Calculated properties

A neutral vacant magnesium site (site 2 of 2) in ordered Mg0.75Hg0.25S in Cmmm (32-atom supercell) was studied in r²SCAN+D3(BJ), where its computed widest gap near the Fermi level equals 1.159 eV and its computed gap between filled and empty levels equals 0.000 eV. CsAgSiAs2 in C2/m was studied in MS0, where its computed widest gap near the Fermi level equals 0.786 eV and its computed gap between filled and empty levels equals 0.786 eV. Within PBEsol, RaAg2SnS4 in I222 is found to have a computed widest gap near the Fermi level of 0.386 eV and a computed gap between filled and empty levels of 0.386 eV. Experiment gives undoped CuBS2 (I-42d) a band gap of 3.61 eV (powder, UV-Vis diffuse reflectance). Within HSE06, Ti substituting for Cu in CuBS2 in I-42d (10% Ti) is found to have a computed widest gap near the Fermi level of 1.161 eV, a computed gap between filled and empty levels of 0.064 eV, a net spin moment of the cell of 2.978 μB and a largest spin moment on one atom of 1.729 μB. A neutral vacant lithium site in LiRuBi2O6 in P21/c (40-atom supercell) was studied in HSE06 (remark: not the ground state), where its computed widest gap near the Fermi level equals 0.619 eV, its computed gap between filled and empty levels equals 0.000 eV, its net spin moment of the cell equals 11 μB and its largest spin moment on one atom equals 2.037 μB. Within HSE06, In substituting for Bi in tetragonal zircon BiVO4 in I41/amd (1 in 8) is found to have a computed widest gap near the Fermi level of 3.847 eV and a computed gap between filled and empty levels of 3.847 eV. Within HSE06, a phosphorus atom occupying a germanium lattice site in Al2GeS in I-42d (sublattice concentration 1/8) is found to have a computed widest gap near the Fermi level of 1.693 eV and a computed gap between filled and empty levels of 0.000 eV. Measurements on In0.5Ga0.5N (alloy, wurtzite, P63mc) find a band gap of 1.75 eV (film, 295 K, optical absorption). A neutral indium-on-gallium antisite in ordered In0.5Ga0.5N in P-4m2 (32-atom supercell) was studied in HSE06, where its computed widest gap near the Fermi level equals 1.328 eV and its computed gap between filled and empty levels equals 1.328 eV. A neutral arsenic-on-gallium antisite (site 1 of 5) in ordered Ga0.625Al0.375As in P1 (32-atom supercell) was studied in B3LYP (remark: doubtful), where its computed widest gap near the Fermi level equals 0.711 eV. Experimentally, BiNbO4 (P-1) has an optical gap of 3.36 eV (at an unstated temperature, by diffuse reflectance, on a polycrystal). Within DD-r²SCANH, β-bismuth niobate is found to have a computed widest gap near the Fermi level of 4.074 eV and a computed gap between filled and empty levels of 4.074 eV. Mg2Cd2S3Te in P3m1 was studied in HISS, where its computed widest gap near the Fermi level equals 1.394 eV and its computed gap between filled and empty levels equals 1.394 eV. A neutral As vacancy (site 3 of 3) in Al4PAs3 in Pm (32-atom cell) was studied in r2SCAN, where its computed widest gap near the Fermi level equals 0.798 eV and its computed gap between filled and empty levels equals 0.542 eV. A neutral vacant arsenic site (site 1 of 3) in Ga5AlP3As3 in P3m1 (36-atom supercell) was studied in r2SCAN (remark: doubtful), where its computed widest gap near the Fermi level equals 0.527 eV. Experiment gives undoped YVO4 (zircon, I41/amd) a band gap of 3.8 eV (single crystal, optical absorption and reflectance). Within PBEsol, a germanium atom occupying a vanadium lattice site in scheelite-type yttrium orthovanadate (sublattice concentration 1/4) is found to have a computed widest gap near the Fermi level of 2.655 eV and a computed gap between filled and empty levels of 0.000 eV. When AgAlSe2 (I-42d) is measured, the band gap is 2.55 eV. Within r²SCAN0, chalcopyrite silver aluminum diselenide is found to have a computed widest gap near the Fermi level of 3.270 eV and a computed gap between filled and empty levels of 3.270 eV. Mn substituting for Cr (site 2 of 2) in CaCr2Se4 in P2/m (1 in 8) was studied in HSE06, where its computed widest gap near the Fermi level equals 0.718 eV, its computed gap between filled and empty levels equals 0.000 eV, its net spin moment of the cell equals 25 μB and its largest spin moment on one atom equals 4.192 μB. An iron atom occupying a nickel lattice site in MgNiO2 in Pmmm (sublattice concentration 1/8) was studied in GW (G₀W₀@r²SCAN) (remark: doubtful), where its computed widest gap near the Fermi level equals 2.330 eV. HfVO4 in C2/m was studied in r2SCAN (remark: doubtful), where its computed widest gap near the Fermi level equals 1.759 eV. Within r2SCAN, a neutral cobalt-on-boron antisite in TlCoB2O6 in R-3 (30-atom supercell) is found to have a computed widest gap near the Fermi level of 1.338 eV and a computed gap between filled and empty levels of 1.338 eV. Within HSE06, Cu2HgIn2S5 in P1 is found to have a computed widest gap near the Fermi level of 0.747 eV and a computed gap between filled and empty levels of 0.747 eV. A tellurium atom occupying a sulfur lattice site (next to 3 Cd and 1 Mg) in ordered Mg0.2Cd0.8S in I-4 (20% Te-doped) was studied in TASK, where its computed widest gap near the Fermi level equals 2.785 eV and its computed gap between filled and empty levels equals 2.785 eV. A phosphorus atom occupying a sulfur lattice site (next to 4 Ge and 2 Sn) in SnGe2STe2 in Pm (sublattice concentration 1/4) was studied in HSE06, where its computed widest gap near the Fermi level equals 0.595 eV and its computed gap between filled and empty levels equals 0.000 eV. When undoped BaTiO3 (tetragonal, P4mm) is measured, the band gap is 3.2 eV. Within HSE06, neutral interstitial hydrogen in barium titanium oxide in C2/m (30-atom supercell) (remark: doubtful: the cell isn't fully relaxed) is found to have a computed widest gap near the Fermi level of 3.582 eV, a computed gap between filled and empty levels of 1.944 eV, a net spin moment of the cell of 1 μB and a largest spin moment on one atom of 0.661 μB. A sulfur atom occupying an oxygen lattice site (site 2 of 7) in ordered PbZr0.75Ti0.25O3 in Cm (8.33% S-doped) was studied in GW (G₀W₀@r²SCAN), where its computed widest gap near the Fermi level equals 3.158 eV and its computed gap between filled and empty levels equals 3.158 eV.